Simulation summary

Compound	Space group	expt.	Theory	Result
Ga2GeO4(OH)2	Pna21, orthorhombic	-	DFT-HSE06	calculated least direct gap 4.86 eV
GeO	P212121	-	DFT-HSE06	calculated least direct gap 1.68 eV; density 4.67 g/cm³; energy above competing phases 177 meV/atom
ZrVO4	P2/c	-	r²SCANh	calculated least direct gap 2.22 eV; density 5.53 g/cm³; energy above competing phases 1 meV/atom
Li2ZrTeO6	R3	band gap = 4.08 eV	DFT-HSE06	calculated least direct gap 5.21 eV; calculated band gap with spin-orbit coupling 4.87 eV
LaAsP4	P21/m, monoclinic	-	DFT-HSE06	calculated least direct gap 1.42 eV
Ca2AlNbO6	Fm-3m, cubic	-	DFT-HSE06	calculated least direct gap 4.54 eV; calculated band gap with spin-orbit coupling 4.50 eV
Mg5ZnO6	C2/m	-	DFT-HSE06	calculated least direct gap 5.89 eV
BaSrZrSnO6	F-43m, cubic	-	DFT-HSE06	calculated least direct gap 6.02 eV
Ba3NiO4	R-3c, rhombohedral	-	HSEsol	calculated least direct gap 3.54 eV; density 6.24 g/cm³; energy above competing phases 22 meV/atom
MgIn2S4	R-3m, rhombohedral	-	DFT-HSE06	calculated least direct gap 1.97 eV; calculated band gap with spin-orbit coupling 1.93 eV
Ba6Nb5S17	P1, triclinic	-	DFT-r2SCAN	calculated least direct gap 0.31 eV
monoclinic HfMo2O8	C2/c, monoclinic	-	DFT-HSE06	calculated least direct gap 4.46 eV; calculated band gap with spin-orbit coupling 4.38 eV
alpha-SrSiO3	C2/c, monoclinic	density = 3.65 g/cm³ (monoclinic)	DFT-HSE06	calculated least direct gap 6.47 eV; calculated band gap with spin-orbit coupling 6.40 eV; density 3.63 g/cm³; energy above competing phases -67 meV/atom
Ag2HgGeS4	Pc, monoclinic	-	DFT-HSE06	calculated least direct gap 1.54 eV
SrCa3O4	Pm-3m, cubic	-	DFT-HSE06	calculated least direct gap 5.02 eV; density 3.83 g/cm³; energy above competing phases 41 meV/atom
tetragonal NaNbO3	P4/mbm	NaNbO3 (Pbcm): smallest direct gap = 4.45 eV (295 K, spectroscopic ellipsometry), band gap = 3.48 eV	DFT-HSE06	calculated least direct gap 3.34 eV; calculated band gap with spin-orbit coupling 2.96 eV